Calculated properties

formula  space group  system  functional  remark  result  measured
ordered ZnSe0.4Te0.6  #160  -  optB88-vdW  -  volume 27 Å³ per atom  -
LaYCu2Ge2  P-3m1  -  r²SCAN+D3(BJ)+SOC  -  volume 20 Å³ per atom  -
Ba2AlAsO6  #225  -  HSEsol  -  volume 11 Å³ per atom  -
S  P3221  +1.5% uniaxial strain along [0001]  LDA  doubtful: it relaxed to a cell whose proportions differ from the given one's by over 8%  energy relative to the unstrained cell 2.090 meV/atom; uniaxial stress, positive in tension 2.102 GPa  -
CsAuCl6  #148  -  r²SCAN  -  density 3.839 g/cm³; mean distance to the nearest neighbour 2.500 Å; lattice constant a 9.587 Å; lattice constant c 8.844 Å; mean distance from the Cl site to its first shell of neighbours 2.342 Å  -
rutile VO2  P42/mnm  -  HSE12s  -  volume 10 Å³ per atom  volume = 9.77 Å³/atom (diffraction)
CaOsRuO6  #149  -  r²SCAN  doubtful: the cells may be in different spin or electronic states, so their differences needn't come from the stated change; without LO-TO splitting  highest zone-center phonon frequency 649 cm⁻¹  -
CoNiP  P4/nmm  -  r²SCAN  -  lattice constant a 3.449 Å; lattice constant c 5.520 Å; density 7.514 g/cm³; mean distance to the nearest neighbour 2.152 Å; mean distance from P to its 5 nearest neighbours 2.180 Å  -
In3Se2S2  C2/m  -3% biaxial strain in the (001) plane  PET-OMat-S (machine-learned potential)  -  energy relative to the unstrained cell 12.40 meV/atom; mean in-plane stress, positive in tension -2.794 GPa  -
Hf4GaPC2  #187  -  HSE  -  elastic constant C33 304.9 GPa; elastic constant C44 134.2 GPa; Poisson's ratio (Hill average) 0.204; longitudinal speed of sound in a polycrystal 5.448 km/s; transverse speed of sound in a polycrystal 3.322 km/s; elastic Debye temperature 435.9 K  -
A15 V3Au  -  (001)-plane biaxial strain: +2.4%  LDA  -  volume 14 Å³ per atom  unstrained V3Au (Pm-3m): volume = 15.57 Å³/atom (diffraction)
Pt2Cu5Ni  #139  (100)-plane biaxial strain: +1%  r²SCAN  -  lattice constant c 7.440 Å; density 12.73 g/cm³; mean distance to the nearest neighbour 2.568 Å; shortest distance from Cu to its first shell of neighbours 2.568 Å; longest distance from Cu to its first shell of neighbours 2.617 Å; strain normal to the (100) plane -0.894 %  -
K2PdSe2  #71  at the lattice parameters of K2PdS2  HSE06@PBE  -  calculated smallest direct gap 2.496 eV  -
ordered ZnSe0.5Te0.5  #160  -  r²SCAN+rVV10  -  volume 25 Å³ per atom  -
KAs4O6Br  #191  -  SCAN+rVV10  -  volume 18 Å³ per atom  volume = 17.86 Å³/atom (diffraction)
hafnium indium carbide MAX phase  #194  -  r²SCAN  -  volume 18 Å³ per atom  -
Gd3KNa2S6  #12  -  B3PW91  -  largest spin moment on one atom 6.851 μB  -
D022 vanadium trialuminide  -  under +4.5% shear between [100] and [001]  GGA-PBEsol  -  density of states within about 0.2 eV of the Fermi level 0.252 states/eV per atom; mean Fermi velocity 2.001 10⁵ m/s; energy relative to the unstrained cell 9.780 meV/atom; shear stress 4.843 GPa  -
ordered MgSn0.5Si0.5P2  #82  -  GLLB-SC  -  mean electron effective mass 0.54 electron masses  -
ordered Mg0.5Cd0.5Sc4Zr  #139  -  GGA-PBEsol  -  longitudinal speed of sound in a polycrystal 5.119 km/s; transverse speed of sound in a polycrystal 2.861 km/s; elastic Debye temperature 335.0 K  -
AlPO2S2  #1  -  GGA-PBEsol  -  formation energy -1.6 eV per atom  -
Ba2AuAgAs2  #38  -  rMS-RPBEl  -  calculated band gap 0.0 eV  -
TiNb2AlC2  #194  -  PET-MAD-S 1.6 (machine-learned potential)  -  bulk modulus 186 GPa  -
Ti2WIn  #123  -  r²SCAN  -  resistivity times mean free path, ρλ (in the basal plane) 15.16 10⁻¹⁶ Ω m²; resistivity times mean free path, ρλ (along c) 14.43 10⁻¹⁶ Ω m²  -
CsRbTlInTe2  #6  -  r²SCAN  doubtful: two programs disagree under PBEsol  mean electron effective mass 0.56 electron masses  -
MnRhPtGa  #216  -  HSE  -  formation energy -0.9 eV per atom  -
K2FCl  #166  -  r²SCAN  -  calculated band gap 5.6 eV  -
ordered Al0.5Ga0.5PO4  #8  -  r²SCAN+D3(BJ)  -  calculated band gap 4.5 eV  -
PdCu6Zn  P4/mmm  -  optB88-vdW  doubtful: it includes the strain energy of another functional's geometry  formation energy -0.1 eV per atom  -
marcasite-type osmium diphosphide  -  -  LAK  -  volume 15 Å³ per atom  volume = 14.45 Å³/atom (120 K, diffraction)
Ge3Ga3Sb3SeS2  #157  +2% [11-20] uniaxial strain  rVV10  -  volume 27 Å³ per atom  -
La2AsTe  #166  (11-20)-plane biaxial strain: +1%  LDA  without LO-TO splitting  highest zone-center phonon frequency 181 cm⁻¹  -